First-principles data

Sr15PbIn16O40 (P1, triclinic) by r2SCANh => computed E_g (with SOC) 2.33 eV, theoretical density 5.94 g/cm^3, energy relative to the most stable decomposition products 56 meV per atom
NdPt3B (P4mm, tetragonal) by r²SCAN => Wulff shape elongation 1, degree of flatness of the equilibrium particle shape 1.054, weighted surface energy of the Wulff shape 1.42 J m-2, formation energy ΔE_f for a 5 nm crystallite -0.776 eV atom⁻¹, equilibrium crystal shape (ECS) sphericity Ψ 0.93
monoclinic SrNb2O6, Zn interstitial by the study of a defect in HSE06 (with r2SCAN's lattice and size correction) => depth of the deepest CTL from the closest band edge (HSE06 hybrid functional) 0.35 eV
(100) Mg2SeS surface (P-4m2, tetragonal) by r²SCAN (remark: from the mean of two faces 0.5 eV apart) => electron affinity at the semilocal level 3.11 eV, semilocal ionization energy 6.57 eV
Sm8Pd7SnSb16 (I-4m2, tetragonal), non-spin-polarized by r²SCAN => cell volume per atom 24.4 Å³ per atom
Sm3AgN (Pm-3m, cubic) by r²SCAN => cell volume per atom 23.6 Å³ per atom
orthorhombic perovskite PbZrO3 (Pbam, orthorhombic), S interstitial by the study of a defect (r2SCAN, against HSE06's band edges) => defect formation energy for a midgap Fermi level, minimized over the allowed atomic chemical potentials 3.64 eV, interstitial formation energy at mid-gap (elemental reference) 2.69 eV
Zr4O (R-3), (10-11) surface by r2SCAN+rVV10 => E_vac − E_F 3.34 eV
Sb4Te5Se (Cm) by r2SCAN+rVV10 => minimum swap energy ΔE_swap over pairs of unlike atoms 0.86 eV
(001) Ta11V4 surface (P42/mnm, tetragonal) by r²SCAN => E_vac − E_F 3.85 eV
Li15Ge4 (I-43d) by r²SCAN => elastic shear modulus 20 GPa, Young modulus 50 GPa
DySbTe3 (P2/m, monoclinic) by rev-vdW-DF2 (remark: 4f levels left out) => computed energy gap 0.41 eV
(0001) Co2Al2Si surface (P-3m1, trigonal) by RPBE => RPBE adsorption energy of O -0.78 eV, RPBE adsorption energy of N -0.05 eV, difference in energy of adsorption (N minus O) at the GGA-RPBE level 0.728 eV
Y2Zn3 (Cmcm) by r²SCAN => elastic shear modulus 39 GPa, Young modulus 97 GPa
TiSnO4 (Cmmm), (310) surface by r²SCAN => specific surface energy 1.31 J m-2
(221) A15 Mo3Si surface by r2SCAN+rVV10 => specific surface energy 3.36 J m-2
Sm2MgSe4 (Fd-3m, cubic) by the study of doping limits (r2SCAN, against HSE06's band edges) => n-type doping limit below the CBM -0.80 eV, p-type dopability limit above the valence band edge 0.57 eV, doping limit (lesser of n-type and p-type) -0.80 eV
Sc2TiPt3 (P4/mmm, tetragonal) by r²SCAN => cell volume per atom 17.2 Å³ per atom
TlCaCl3 (Cmcm, orthorhombic) by r2SCAN+rVV10 => computed energy gap 4.45 eV
(0001) SrBi2O6 surface (P-31m, trigonal) by r²SCAN (remark: perhaps lowered by a distortion) => specific surface energy 1.47 J m-2
γ′-Ni3Al by r²SCAN => maximum atomic magnetic moment μ_max 0.36 Bohr magnetons, magnetization 0.24 T, magnitude of the spin polarisation of the Fermi-level density of states 60 %, energy by which FM order is favored over the best competing order 27 meV per magnetic atom; vs experimental value: ordered moment = 0.075 μB (cubic Cu3Au type (L1_2), for Ni, magnetisation), saturation moment per atom = 0.0563 μB (magnetization measurement)
(20-1) Cu11In9 surface (P2/m, monoclinic) by r²SCAN => specific surface energy 1.01 J m-2
(111) ErPt7 surface (Fm-3m, cubic) by r²SCAN => specific surface energy 1.55 J m-2
Ti6AlSi (P-6m2, hexagonal), neutral Ti monovacancy, Ti-rich by r²SCAN => defect formation enthalpy ΔH_f 1.95 eV
rutile SnO2 (P42/mnm, tetragonal) by r2SCAN+rVV10 => formation energy from the elements -1.95 eV atom⁻¹; vs experimental value: formation enthalpy = -138 kcal/mol (298 K)
kesterite Ag2ZnSnTe4, neutral Te monovacancy by r2SCAN+rVV10 => change in total supercell magnetisation on introducing a vacancy 0.00 Bohr magnetons
(100) double perovskite Ba2InTaO6 surface by r²SCAN => adsorption energy E_ads of NH3 on a surface metal or metalloid cation -1.03 eV
Cs2AgNbSe4 (Fddd, orthorhombic) by an optimally tuned hybrid (PBE-based) => tuned short-range exact-exchange admixture 29.8 %, spread Ω of the Wannier function used in the optimal tuning 2.88 Å²
Cd15NiO16 (Im-3m) by HSE06 (remark: the magnetic order is undecided) => maximum atomic magnetic moment μ_max 1.74 Bohr magnetons, magnetization 0.06 T, energy by which FM order is favored over the best competing order 0.0 meV per magnetic atom
Ga2Al4O8(O2) (Pnnm, orthorhombic) by r2SCAN+rVV10 => cell volume per atom 11.9 Å³ per atom
Cu24Al7Pb (Imm2, orthorhombic) by r²SCAN => elastic shear modulus 50 GPa, Young modulus 135 GPa
YGa3S6 (R-3, rhombohedral) by r²SCAN => cell volume per atom 20.9 Å³ per atom